When GaS (F-43m, cubic) is calculated with PBE+D3(BJ), the atomic volume is 25 Å3/atom. In the lab, GaS (P63/mmc) shows a volume of 21.57 Å³/atom (diffraction).
We ran DFT (PBE) on VNbO4 (Cmmm, orthorhombic) and found that its unit-cell parameter a is 6.623 Å, its b is 6.731 Å, its c-axis length is 2.999 Å, its volumetric mass density is 5.164 g cm⁻³ and its avg. NN distance rNN is 2.000 Å.
When Ca2ZrPbO6 (Fm-3m, cubic) is calculated with MACE-MPA-0 (machine-learned potential) (remark: without LO-TO splitting), the highest optical phonon frequency at Γ is 795 1/cm.
When Zr2Nb3N5 (P-6m2) is calculated with DFT-LDA, the electronic DOS in a window of about ±0.2 eV centered on the Fermi energy is 0.361 states/eV per atom.
When WTeO6 (P4mm) is calculated with PET-OMat-S (machine-learned potential) (remark: doubtful), the atomic volume is 14 Å3/atom.
We ran DFT-LDA on ordered Ga0.5Al0.5P (R3m, rhombohedral) ((11-20) biaxial strain, ε = -1.5%) and found that its strain-induced change in total energy is 5.408 meV atom⁻¹ and its average in-plane normal stress (+ tensile, − compressive) is -2.860 GPa.
When Ti2RuFeO6 (R3, rhombohedral) (under 3 GPa pressure) is calculated with PET-OMAD-S (machine-learned potential), the atomic volume is 9 Å3/atom.
We ran TPSS on hcp Sn (hexagonal close-packed starting structure) and found that its atomic volume is 27 Å3/atom. Measurements on Sn (I41/amd) find a volume of 27.05 Å³/atom (diffraction).